DFT results

With PBE, we obtain for Nb3CN2 in C2/m (-1.5% biaxial strain parallel to (001)) a computed bandgap energy of 0.00 eV.
With PBE, we obtain for InGaAlAs3 in P3m1 (uniaxial strain ε = +0.75% along [11-20]) a cell parameter a of 4.162 Å, a cell parameter along the c axis of 10.21 Å, a mass per unit volume of 4.705 g/cc, a mean distance to the closest neighbouring atom of 2.514 Å, a distance from aluminum to the closest atom in its first coordination shell of 2.469 Å and a d_max from Al to its first coordination shell of 2.531 Å.
With r2SCAN, we obtain for K3Cu3As2 in R-3m (+3% biaxial strain parallel to (0001)) a hole eff. mass (directional harmonic avg.) of 0.875 m0, a strain-induced change in total energy of 5.201 meV/atom and a mean in-plane stress (negative in compression) of 1.153 GPa.
Experimentally, unstrained Zr2Ni (I4/mcm) has a band gap of 0 eV (a metal, no gap). With LDA, we obtain for C16 Zr2Ni (uniaxial strain ε = -1.5% along [100]) a computed bandgap energy of 0.00 eV.
With PBEsol, we obtain for Hf2Si6C7Ge in P3m1 a V/N of 12.6 A^3/atom.
Calculations on TaNbN2 in Pmm2 (at a pressure of 15 GPa) with PET-OMat-S (machine-learned potential) yield a V/N of 10.6 A^3/atom.
Calculations on lead zirconate in P4mm with SevenNet-0 (machine-learned potential) yield an energy relative to the Pm-3m phase of -46.92 meV/atom.
With PBEsol, we obtain for zinc indate in Pnma (uniaxial strain ε = +1.2% along [100]) a V/N of 12.9 A^3/atom.
Calculations on scheelite lanthanum niobate (+1% biaxial strain parallel to (001)) with PBE yield a strain-induced change in total energy of 1.941 meV/atom and a mean in-plane stress (negative in compression) of 2.129 GPa.
Calculations on Mg7SeSTe5 in Cm with r2SCAN yield a hole eff. mass (directional harmonic avg.) of 0.719 m0.
Calculations on a nanosheet of MoSTe (uniaxial strain of +1% parallel to the shortest primitive vector) with r2SCAN yield an electron effective mass m* of 0.59 m0.
With SevenNet-0 (machine-learned potential), we obtain for Hg2SSe in P3m1 a Voigt–Reuss–Hill shear modulus of 10.47 GPa, an E_VRH of 29.11 GPa, an elastic stiffness coefficient c11 of 59.26 GPa, an elastic stiffness coefficient c12 of 39.47 GPa, an elastic stiffness coefficient c13 of 32.82 GPa and an elastic stiffness coefficient c33 of 69.47 GPa.
With r2SCAN, we obtain for CsCl-type LiAg a mean density of states in a window of roughly ±0.2 eV centred on EF of 0.277 states/eV per atom, a Voigt–Reuss–Hill shear modulus of 12.18 GPa, an E_VRH of 33.47 GPa, an elastic stiffness coefficient c11 of 46.81 GPa, an elastic stiffness coefficient c12 of 43.13 GPa and an elastic stiffness coefficient c44 of 32.31 GPa.
Measurements on unstrained Sb2Te3 (R-3m) find a volume of 31.97 Å³/atom (302 K, diffraction). Calculations on Sb2Te3 in R-3m (+1.5% uniaxial strain along [11-20]) with LDA yield a V/N of 31.5 A^3/atom.
With rigid-ion Morse (force field), we obtain for SrBaZr2O6 in P4/mmm (uniaxially strained by +1.5% along [100], zero transverse strain) a strain-induced change in total energy of 3.707 meV/atom and a uniaxial stress (+ tensile, − compressive) of 5.258 GPa.
Calculations on Y3Sc4N7 in R-3m (R-3m-type order, 43% pairs of dissimilar atoms) with SCAN yield a computed smallest direct gap of 1.103 eV.
Calculations on MnZnO2 in P3m1 (spins alternating (0001) planes) with PBE yield a maximum atom-resolved spin moment of 4.256 μ_B.
As measured, Ru (P63/mmc) has a bulk modulus of 321 GPa (hexagonal). Calculations on ruthenium with EAM (force field) yield a bulk modulus B of 459 GPa.
With PBE, we obtain for TaNb3WC5 in R3m a V/N of 11.0 A^3/atom.
With PBEsol, we obtain for InAlO3 in R32 (-4.5% biaxial strain in the (0001) plane) a V/N of 10.1 A^3/atom.
With LDA, we obtain for Sc2CO in P-6m2 a V/N of 13.3 A^3/atom.
With r2SCAN, we obtain for Cu2ZnSnS3Se in P1 (uniaxial strain ε = +3.6% along [010]) a d_max from Zn to its first coordination shell of 2.455 Å and an average Poisson strain of -1.343 %.
With r2SCAN, we obtain for PbNbO3 in Pm-3m an enthalpy of formation of -2.22 eV per atom.
Calculations on CoNi3Si8 in Pm-3m with PBEsol yield a V/N of 12.9 A^3/atom.